DFT results

r2SCAN predicts that Ti9C2N4 in P-3c1, trigonal has a volume of 11.4 Å³/atom.
r2SCAN predicts that MgZnSi2As4 in I-4 has a volume of 22.4 Å³/atom.
r²SCAN+rVV10 gives MgCdSeS in P3m1 a volume of 25.4 Å³/atom.
r2SCAN gives Nb2K4O7 in C2/m, monoclinic a volume of 19.5 Å³/atom.
r2SCAN predicts that Ni13Fe3 in Im-3m, cubic has a volume of 10.8 Å³/atom.
r2SCAN gives Ca2GeO4 in Pnma, orthorhombic a volume of 14.4 Å³/atom. As measured, it has a volume of 14.46 Å³/atom (295 K, diffraction).
r²SCAN+rVV10 gives Magnéli phase V5O9 in P-1, triclinic a volume of 9.9 Å³/atom. Experiment gives V5O9 (P-1) a volume of 10.00 Å³/atom (diffraction).
r2SCAN predicts that Ir2Sr2Ge in C2/c, monoclinic has a volume of 22.9 Å³/atom.
HSE06 gives BaPo in Fm-3m a volume of 46.4 Å³/atom.
HSE06 gives tetragonal SrHfO3 in I4/mcm a volume of 13.7 Å³/atom.
r2SCAN predicts that ZrY2O5 in Pnma, orthorhombic has a volume of 11.8 Å³/atom.
r²SCAN+U predicts that SnCoLi2O4 in P2/m, monoclinic has a volume of 9.9 Å³/atom.
r²SCAN+rVV10 predicts that LaAg(CO3)2 in C2/c has a volume of 13.2 Å³/atom.
r²SCAN+rVV10 predicts that NpSe2Br2 in P-1, triclinic has a volume of 31.1 Å³/atom.
r2SCAN predicts that Ag6SiO4(SeO4) in I41/amd has a volume of 14.0 Å³/atom.
r²SCAN+rVV10 gives MgAuZn in Pnma a volume of 17.3 Å³/atom.